Formula  Space group  System  Theory  Remark  Result  experiment
tellurium dioxide  #15  -  mBEEF  -  computed minimum direct energy gap 3.886 eV  TeO2 (alpha-TeO2 (paratellurite), P41212): smallest direct gap = 3.79 eV (powder, diffuse reflectance spectroscopy)
H6MnNaRb  #216  -  PBEsol+DMFT  -  highest long-lived on-site d-electron moment in the paramagnetic (PM) phase 3.256 μ_B; largest equal-time local magnetic moment of any d shell 3.413 μ_B  -
GeSeSnTe  #160  -2% (10-10) biaxial strain  mBEEF  -  elastic strain energy 6.372 meV per atom; average of the two in-plane principal stresses (tension taken as positive) -1.858 GPa  -
Ni2AgSn  Ama2  at 4 GPa  r2SCAN meta-GGA  -  atomic volume 14.2 Å³ per atom  -
Mo6Ni7  #166  under uniaxial strain of +3% in the [1-100] direction, other dimensions fixed  r2SCAN meta-GGA  -  mean nearest-neighbor separation 2.468 Å; smallest first-neighbour distance of molybdenum 2.420 Å; distance from molybdenum to the furthest atom in its first coordination sphere 3.063 Å  -
As4GeHg2Si  #39  -  PET-OMAD-S (machine-learned potential)  -  bulk elastic modulus 60 GPa  -
AsIn3Sb2  #8  -  HSE06 hybrid DFT  doubtful: it includes the strain energy of another functional's geometry  formation energy per atom 0.00 eV per atom  -
AlCuHg2Se4  #121  -  PET-OMat-S (machine-learned potential)  -  atomic volume 26.2 Å³ per atom  -
CdHgTe8Zn6  #8  -  PET-OMAD-S (machine-learned potential)  -  bulk elastic modulus 46 GPa  -
CoSi2TaZr  #119  -  WC  -  magnetic moment 0.31 Bohr magnetons per atom  -
Li4NpO5  I4/m  -  DFT (PBEsol)  -  lattice constant a 6.648 Å; cell length c 4.391 Å; density 5.901 g/cc; mean nearest-neighbor separation 2.021 Å  a = 6.698, c = 4.415 Å (298 K, powder X-ray diffraction)
As2P6Sc3Y5  #166  -  r2SCAN meta-GGA  -  atomic volume 21.9 Å³ per atom  -
ZrTlAl2  P4/mmm  -  r2SCAN meta-GGA  -  density 7.510 g/cc; mean nearest-neighbor separation 2.994 Å; lattice constant a 4.315 Å; cell length c 4.152 Å; Tl-site bond length averaged over the 12 nearest neighbours 3.013 Å  -
AsBaFTe2  #12  -  r2SCAN-L  doubtful: the gap is so narrow that the bands may be inverted  hole eff. mass (directional harmonic avg.) 1.177 mₑ  -
LiNaNiO2Rb  #119  -  HSE06 hybrid DFT  -  magnetic moment 0.17 Bohr magnetons per atom  -
Cu5F8In  #166  -  SevenNet-l3i5 (machine-learned potential)  -  atomic volume 13.5 Å³ per atom  -